DFT results

B2 PdBe in Pm-3m; GGA-PBEsol; D(E) averaged from about 0.2 eV below to about 0.2 eV above E_F: 0.412 states/eV per atom; ⟨v_F⟩: 5.996 10⁵ m/s
ReSeTe, two-dimensional crystal; PET-OMAD-S (machine-learned potential) (remark: without LO-TO splitting); maximum zone-center phonon frequency (no LO-TO splitting): 234 cm⁻¹
monoclinic CdZn3O4 in Cm, #8; MACE-MPA-0 (machine-learned potential); minimum optical phonon frequency ω_min at the Γ point (imaginary modes negative): 63.04 cm⁻¹
tetragonal MnCoNi6 in P4/mmm, #123; PET-OMat-S (machine-learned potential); E_form: -0.1 eV atom⁻¹
wurtzite beryllium selenide in P63mc, #186; revPBE; cell volume per atom: 18 A^3/atom
PdNb2Te6, two-dimensional crystal, under an in-plane biaxial strain of -1.5%; r²SCAN; avg. NN distance r_NN: 2.716 Å; thickness t measured between outermost atomic centres: 4.296 Å; shortest Nb–X distance (X in the first shell): 2.814 Å; maximum first-shell bond length around niobium: 2.956 Å
tetragonal DyYN2 in P4/mmm, #123; MACE-MPA-0 (machine-learned potential); K_0: 160 GPa
GeSiC2 in P-6m2; r2SCAN+D3(BJ); ε(0): 11
BiSbS3, two-dimensional crystal, +1.5% in-plane uniaxial strain perpendicular to the shortest lattice vector; r²SCAN; ΔE vs. the undeformed cell: 1.311 meV per atom; uniaxial membrane stress (negative in compression): 1.076 N/m
tetragonal NaFeNb2O6 in P4/mmm, #123; MACE-MPA-0 (machine-learned potential); minimum optical phonon frequency ω_min at the Γ point (imaginary modes negative): -168.6 cm⁻¹
cubic tritin tetranitride (Sn3N4) in I-43d, #220, under 20 GPa pressure; r2SCANh; theoretical E_g: 2.4 eV [expt.: Sn3N4 (γ, spinel, Fd-3m) at ambient pressure: band gap = 1.6 eV (direct, approximate)]
WVS4 in P-6m2, +3% shear strain between [0001] and [11-20]; GGA-PBEsol; magnetization M: 0.1 Bohr magnetons per atom
Hf3Zr2TiN6 in Cm; MACE-MPA-0 (machine-learned potential); E_form: -1.8 eV atom⁻¹
monoclinic Ti4Ta3VC8 in C2/m, #12; r²SCAN; cell volume per atom: 10 A^3/atom
demicheleite-(Cl) (bismuth thiochloride), -3% [010] uniaxial strain; PBE+D3(BJ); a: 7.808 Å; cell parameter along the b axis: 3.868 Å; unit cell dimension c: 9.914 Å; D_calc: 6.134 g/cm^3; avg. NN distance r_NN: 2.737 Å; shortest Bi–X distance (X in the first shell): 2.645 Å [expt.: BiSCl (Pnma): a = 7.751, b = 3.995, c = 9.992 Å (diffraction, on the paper's own axes); unstrained BiSCl (Pnma): density = 6.04 g/cm³ (298 K, X-ray)]
PtNiGeSi in Pm, -1% biaxial strain in the (010) plane; GGA-PBE; cell volume per atom: 14 A^3/atom
rhombohedral K4CdAs2 in R-3m, #166; GGA-PBEsol; hole effective mass m_h* harmonically averaged over directions: 1.876 mₑ
orthorhombic CaZn2Cu3 in Cmmm, #65; SevenNet-0 (machine-learned potential); cell volume per atom: 16 A^3/atom
tetragonal SrMgVO4 in I4mm, #107, under 5 GPa pressure; GGA-PBE; relative change in volume ΔV/V_0: -3.352 %
polar orthorhombic hafnium(IV) oxide in Pca21, #29, +2% [100] uniaxial strain; DFT-LDA; theoretical lowest direct band-gap energy E_dir: 4.444 eV [expt.: unstrained HfO2 (monoclinic, P21/c): smallest direct gap = 5.61 eV (powder, 300 K, diffuse reflectance)]
HfV2O7 in Pa-3, +2.4% biaxial strain in the (111) plane, other dimensions held; HSE; theoretical E_g: 3.9 eV
monoclinic Ge2STe in Cm, #8, (001) in-plane biaxial strain of +2%; GLLB-SC; theoretical lowest direct band-gap energy E_dir: 0.908 eV
monoclinic ScGa2AlN4 in Pm, #6; SevenNet-l3i5 (machine-learned potential); cell volume per atom: 12 A^3/atom
rhombohedral Zr5C2N3 in R-3m, #166; PET-OMat-S (machine-learned potential); elastic stiffness coefficient c44: 155.3 GPa; Poisson's ratio (Hill): 0.240; aggregate compressional wave velocity V_P: 7.806 km s⁻¹; S-wave velocity of the polycrystalline material: 4.565 km s⁻¹; Debye characteristic temperature from elastic data: 649.0 K
trigonal Cd2ZnSeTe2 in P3m1, #156; Stillinger-Weber (force field); K_0: 49 GPa
SiGe5N8 in Pm, +1.5% biaxial strain in the (001) plane; SCAN; theoretical lowest direct band-gap energy E_dir: 2.825 eV
Mo2RuCo in P3m1; r²SCAN; magnetization M: 0.3 Bohr magnetons per atom
ZrWSe4, sheet; GGA-PBE (remark: doubtful); D(E) averaged from about 0.2 eV below to about 0.2 eV above E_F: 0.552 states/eV per atom
tetragonal Si3C2Ge in I-4m2, #119; GGA-PBE; cell volume per atom: 13 A^3/atom
monoclinic NiAsS3 in C2/m, #12; r2SCAN+rVV10; D(E) averaged from about 0.2 eV below to about 0.2 eV above E_F: 0.445 states/eV per atom
zinc blende mercury(II) selenide in F-43m, #216; PBE+D3(BJ); K_0: 48 GPa [expt.: bulk modulus = 53.8 GPa]
GeSi2O6 in C222, +0.5% uniaxial strain along [001]; GLLB-SC; m_e*: 0.60 mₑ